Computed values

At the TM level, Sn2PbP2Se6 [P-3] (remark: doubtful: the cell isn't fully relaxed) shows a formation energy of -0.2 eV/atom.

At the rev-vdW-DF2 level, bismuth replacing germanium (BiGe) in Fe3Ge [Pm-3m] (1/8 substitution) shows a density of states within about 0.4 eV of the Fermi level of 1.013 states/eV per atom, a spin polarisation near the Fermi level of -53.14 %, a net spin moment of the cell of 49 μB and a largest spin moment on one atom of 2.098 μB.

According to rVV10, an atomically thin sheet of Mo3VSe7Te [Cm] (2 layers thick) has a computed band gap of 0.0 eV.

At the HSEsol level, Mg4RhNi [P4/mmm] shows a computed band gap of 0.0 eV.

At the DFT (r2SCAN) level, the (110) surface of VTc [Pm-3m] (8.5 Å film) shows a surface energy of 3.2 J/m2.

At the DFT (r2SCAN) level, the (110) surface of SrCu3Ge2 [C2/m] (7.8 Å film) shows a mean distance to the nearest neighbour of 2.507 Å, a distance between the film's outermost nuclei of 6.975 Å and a shortest distance between two atoms of 2.301 Å.

According to DFT (PBEsol), Ti2Pd3Au4 [C2/m] has a formation energy of -0.5 eV/atom.

According to hybrid DFT (HSE06), a (11-20) slab of RbAuTe [P63/mmc] (slab thickness = 4.7 Å) (remark: doubtful: it includes the strain energy of another functional's geometry) has a surface energy of 0.1 J/m2.

At the PET-OMAD-S+D3(BJ) (machine-learned potential) level, a neutral vacancy on the sulfur sublattice (VS) (next to 3 Cd and 1 Zn) in Cd3ZnS3Se [Amm2] (32-atom supercell, elemental reference states) shows a formation energy of 2.3 eV.

At the DFT (PBEsol) level, Sn substituting for P (site 3 of 5) in In6Al2P5As3 [P1] (1 in 10) (remark: doubtful) shows a net spin moment of the cell of 0.224 μB and a largest spin moment on one atom of 0.032 μB.

According to DFT (r2SCAN), a neutral Ga vacancy (8-fold site) in AgGa6 [P4/mmm] (28-atom cell) has a density of states within about 0.4 eV of the Fermi level of 0.369 states/eV per atom.

At the hybrid DFT (HSE06) level, Hf3ZrC2N2 [C2/m] (remark: doubtful: it includes the strain energy of another functional's geometry) shows a formation energy of -1.5 eV/atom.

At the DFT (PBEsol) level, ruthenium replacing molybdenum (RuMo) in TaWMoN3 [P3] (1/6 substitution) shows a substitution energy of 0.6 eV.

At the MS-B86bl level, a (110) slab of Ti3AlO [Cmcm] (slab thickness = 8.7 Å) shows a work function of 3.3 eV.

According to M06-2X, a neutral Se-on-Pb antisite (next to 2 S, 1 Se and 3 Te) in Pb5S2SeTe2 [C2/m] (30-atom cell) has a computed widest gap near the Fermi level of 3.348 eV and a computed gap between filled and empty levels of 3.348 eV.

According to PET-OMat-S (machine-learned potential), a (110) slab of RuPtNi3Al5 [P4mm] (slab thickness = 6.3 Å) has a surface energy of 1.5 J/m2.

According to HSE06+D3, an atomically thin sheet of Si2Te2I [P-1] (thickness 1 layer) has a computed smallest direct gap of 2.635 eV.

At the hybrid DFT (HSE06) level, Pd6CuBi [P4/mmm] shows a density of states within about 0.4 eV of the Fermi level of 0.592 states/eV per atom.

At the hybrid DFT (HSE06) level, B2 iron monoaluminide shows a density of states within about 0.4 eV of the Fermi level of 0.757 states/eV per atom, a spin polarisation near the Fermi level of -83.55 % and a largest spin moment on one atom of 0.993 μB. When FeAl (Pm-3m) is measured, the ordered moment is 0 μB (for Fe).

At the PBEsol+SOC level, a film with its surfaces parallel to the (001) planes of Ti2Co (around 10 Å thick, {100} surface in the parent cubic setting, substitutional V on the outermost Ti sites) shows a density of states within about 0.2 eV of the Fermi level of 1.466 states/eV per atom, a largest spin moment on one atom of 1.554 μB and a largest orbital moment on one atom, in size of 0.016 μB.

At the DFT (PBEsol) level, copper replacing palladium (CuPd) in delta-Pd2Al3 [P-3m1] (1/18 substitution) shows a substitution energy of 1.4 eV.

At the DFT (r2SCAN) level, carbon replacing sulfur (CS) (4-fold site) in Chevrel-phase Mo3S4 (1/16 substitution) shows a substitution energy of 3.0 eV.

According to AK13, neutral antisite tungsten on the sodium sublattice (WNa) (site 2 of 3) in Na3LiWO5 [P-1] (40-atom simulation cell) (remark: doubtful: differences from other cells or methods may come from unequal k-meshes, smearings or other settings) has a largest spin moment on one atom of 1.925 μB.

According to hybrid DFT (HSE06), a (010) slab of Ba2Cu2BiS5 [C2/m] (slab thickness = 6.0 Å) has a computed band gap of 0.0 eV.